First-principles data

Q: What does r2SCAN give for Ag4 Ca5 Pt1 in P4/mmm, No. 123?
A: The volume is 24.0 Å³/atom.

Q: What does r²SCAN+U give for Br6 Cs2 Tl1 U1 in Pmmn, No. 59?
A: The volume is 45.6 Å³/atom.

Q: What does r2SCAN give for C3 Cr1 Mo1 Y2 in Cm, No. 8?
A: The volume is 14.3 Å³/atom.

Task: estimate the r²SCAN+rVV10 result for C12H11CdN9O3 in C2, No. 5.
Answer: volume 11.0 Å³/atom

Q: What does r2SCAN give for Y6N5F in C2/m?
A: The volume is 14.7 Å³/atom.

Q: What does r²SCAN+U give for Mn3OF5 in C2/m?
A: The volume is 12.2 Å³/atom.

Q: What does r2SCAN give for Ca2LaPt9 in R-3m?
A: The volume is 18.6 Å³/atom.

Q: What does r²SCAN+rVV10 give for Mn1 S4 Ti1 in P2/m, No. 10?
A: The volume is 18.7 Å³/atom.

Q: What does r2SCAN give for Ni2 Sc2 Sn3 in Cmcm, No. 63?
A: The volume is 19.4 Å³/atom.

Task: estimate the r²SCAN+U result for UTaO5 in P2221.
Answer: volume 14.1 Å³/atom

Task: estimate the r2SCAN result for In4 Ni1 Y1 in Cmcm, No. 63.
Answer: volume 21.8 Å³/atom

Task: estimate the r²SCAN+rVV10 result for Ag1 Li3 Te6 Th2 in C2/m, No. 12.
Answer: volume 29.1 Å³/atom

In experiments on Ba4 C3 Cs3 F5 O9 (P63mc), the volume is 18.22 Å³/atom (293 K, diffraction).
Q: What does r2SCAN give for Ba4 C3 Cs3 F5 O9 in P63mc, No. 186?
A: The volume is 18.2 Å³/atom.

Task: estimate the r2SCAN result for Au1 Ge4 Pd3 Sr2 in P-4m2, No. 115.
Answer: volume 20.1 Å³/atom

Q: What does r2SCAN give for Ca2 Ga6 Pd1 in C2/m, No. 12?
A: The volume is 19.1 Å³/atom.

Task: estimate the r²SCAN+rVV10 result for RaBeCl4 in Pnna.
Answer: volume 27.3 Å³/atom